How well do first-principles methods describe K2OsNCl5 (Pnma)?

Volume: calculated: r2SCAN+rVV10 23.74 Å³/atom; r²SCAN 24.96 Å³/atom | lab: 24.82 Å³/atom (diffraction)